{"compound": "Sr2Ga3Si", "space_group": "P-6m2", "method": "DFT (r2SCAN)", "volume per atom [Å3/atom]": 25}
{"compound": "NbTcAl", "space_group": "#63", "method": "DFT (r2SCAN)", "volume per atom [Å3/atom]": 16}
{"compound": "EuAuSi", "space_group": "#187", "method": "DFT (r2SCAN)", "volume per atom [Å3/atom]": 23}
{"compound": "bismuth oxide", "space_group": "#62", "method": "DFT (r2SCAN)", "volume per atom [Å3/atom]": 17, "expt.": "Bi2O3 (P-421c): volume 16.91 Å³/atom (diffraction)"}
{"compound": "CrF3", "space_group": "P6/mmm", "method": "r2SCAN+U", "volume per atom [Å3/atom]": 15}
{"compound": "chalcopyrite silver aluminum telluride", "method": "DFT (r2SCAN)", "volume per atom [Å3/atom]": 31, "expt.": "volume 29.31 Å³/atom (diffraction)"}
{"compound": "RaBaFe4O8", "space_group": "#149", "method": "r2SCAN+U", "volume per atom [Å3/atom]": 17}
{"compound": "K2Fe2O(AsO4)2", "space_group": "Pnma", "method": "r2SCAN+U", "volume per atom [Å3/atom]": 15}
{"compound": "NiMnS2", "space_group": "#186", "method": "hybrid DFT (HSE06)", "volume per atom [Å3/atom]": 16}
{"compound": "KPtBe2", "space_group": "#166", "method": "r2SCAN+rVV10", "volume per atom [Å3/atom]": 20}
{"compound": "NaInSe2", "space_group": "#166", "method": "hybrid DFT (HSE06)", "volume per atom [Å3/atom]": 24, "expt.": "volume 23.79 Å³/atom (diffraction)"}
{"compound": "NaAu3Hf3O8", "space_group": "#166", "method": "DFT (r2SCAN)", "volume per atom [Å3/atom]": 15}
{"compound": "aluminum phosphate", "space_group": "#111", "method": "DFT (r2SCAN)", "volume per atom [Å3/atom]": 12, "expt.": "AlPO4 (P3121): volume 12.89 Å³/atom (diffraction)"}
{"compound": "TiW2O6", "space_group": "#136", "method": "DFT (r2SCAN)", "volume per atom [Å3/atom]": 11}
{"compound": "LiMgMn2S4", "space_group": "#1", "method": "DFT (r2SCAN)", "volume per atom [Å3/atom]": 21}
{"compound": "AlCrF6", "space_group": "#225", "method": "DFT (PBE)", "volume per atom [Å3/atom]": 13}
{"compound": "N2S3O", "space_group": "#9", "method": "r2SCAN+D4", "volume per atom [Å3/atom]": 19}
{"compound": "SnNbS3", "space_group": "#14", "method": "DFT (r2SCAN)", "volume per atom [Å3/atom]": 23}
{"compound": "NaCrTe2", "space_group": "#227", "method": "DFT (PBE)", "volume per atom [Å3/atom]": 26}
{"compound": "K3CuC4", "space_group": "#72", "method": "DFT (r2SCAN)", "volume per atom [Å3/atom]": 24}
{"compound": "NaBi(CO3)2", "space_group": "#155", "method": "hybrid DFT (HSE06)", "volume per atom [Å3/atom]": 13}
{"compound": "C28P10OCl6", "space_group": "#1", "system": "without spin polarization", "method": "r2SCAN+rVV10", "volume per atom [Å3/atom]": 15}
{"compound": "K2Be(SO4)2", "space_group": "#1", "method": "hybrid DFT (HSE06)", "volume per atom [Å3/atom]": 15}
{"compound": "Cr3GaC", "space_group": "#221", "method": "DFT (r2SCAN)", "volume per atom [Å3/atom]": 12}
{"compound": "RaBa3Nb2O9", "space_group": "#150", "method": "DFT (PBEsol)", "volume per atom [Å3/atom]": 17}
{"compound": "TcMnGa2", "space_group": "#225", "method": "DFT (PBE)", "volume per atom [Å3/atom]": 14}
{"compound": "FeCrO3", "space_group": "R-3", "method": "DFT (r2SCAN)", "volume per atom [Å3/atom]": 10}
{"compound": "Ca2MnWO6", "space_group": "R3", "method": "r2SCAN+U", "volume per atom [Å3/atom]": 12}
{"compound": "Ac2V2O3Te2", "space_group": "I4/mmm", "method": "DFT (r2SCAN)", "volume per atom [Å3/atom]": 20}
{"compound": "LuHfNbO6", "space_group": "P21", "method": "DFT (r2SCAN)", "volume per atom [Å3/atom]": 11}
{"compound": "MgNiMnF6", "space_group": "C2/m", "method": "DFT (PBE)", "volume per atom [Å3/atom]": 12}
{"compound": "SrMg2Pd", "space_group": "#63", "method": "DFT (r2SCAN)", "volume per atom [Å3/atom]": 25}